SrIn2Se2S2 in Cccm, at 300 K
functional: r²SCAN+rVV10
lattice thermal conductivity (a): 3.4 W/(m K)
lattice thermal conductivity (b): 1.8 W/(m K)
lattice thermal conductivity (c): 1.8 W/(m K)

SrCaAs$_2$O$_7$ in No. 2, negative charge carriers (e⁻)
functional: r²SCAN+SOC
Seebeck coefficient at 300 K (doping 1e+18 per cm³): -402 μV/K
Seebeck coefficient at 300 K (doping 1e+19 per cm³): -211 μV/K
Seebeck coefficient at 300 K (doping 1e+20 per cm³): -68 μV/K

PtSe2 in R-3m, at 300 K
functional: r²SCAN+rVV10
lattice thermal conductivity (a): 60 W/(m K)
lattice thermal conductivity (b): 60 W/(m K)
lattice thermal conductivity (c): 0.98 W/(m K)
expt.: PtSe2 (P-3m1): thermal conductivity = 40.42 W/(m K) (in the basal plane, 59 nm thick flake, from Eg mode, optothermal Raman), thermal conductivity = 4.6 W/(m K) (give or take 0.7, along c, at room temperature, by frequency-domain thermoreflectance, on a bulk crystal)

Ca$_3$P$_2$S$_8$ in No. 164
functional: r2SCAN
remark: has imaginary modes
electronic permittivity: 5.14
refractive index: 2.27
birefringence: 0.016
reflectance below the gap: 0.150
electronic polarisability: 40.2 Å³ per formula unit
highest polar longitudinal frequency: 681 cm-1

Nb$_4$Co$_5$As$_5$ in No. 82
functional: r2SCAN
formation energy: -0.50 eV per atom

Y$_2$HfO$_5$ in No. 63, holes
functional: r²SCAN+SOC
Seebeck coefficient at 900 K (doping 1e+18 per cm³): 795 μV/K
Seebeck coefficient at 900 K (doping 1e+19 per cm³): 597 μV/K
Seebeck coefficient at 900 K (doping 1e+20 per cm³): 399 μV/K
Seebeck coefficient at 900 K (doping 1e+21 per cm³): 205 μV/K

SrRbCl3 in Pnma
functional: r²SCAN+rVV10
mean on site force constant (Rb): 27 N/m
mean on site force constant (Sr): 98 N/m
mean on site force constant (Cl): 44 N/m

BaAgScSe$_3$ in No. 11, at T = 300 K
functional: r²SCAN+rVV10
median free path (heat carriers): 37 nm
median speed (heat carriers): 2.1 km/s
median lifetime (heat carriers): 17 ps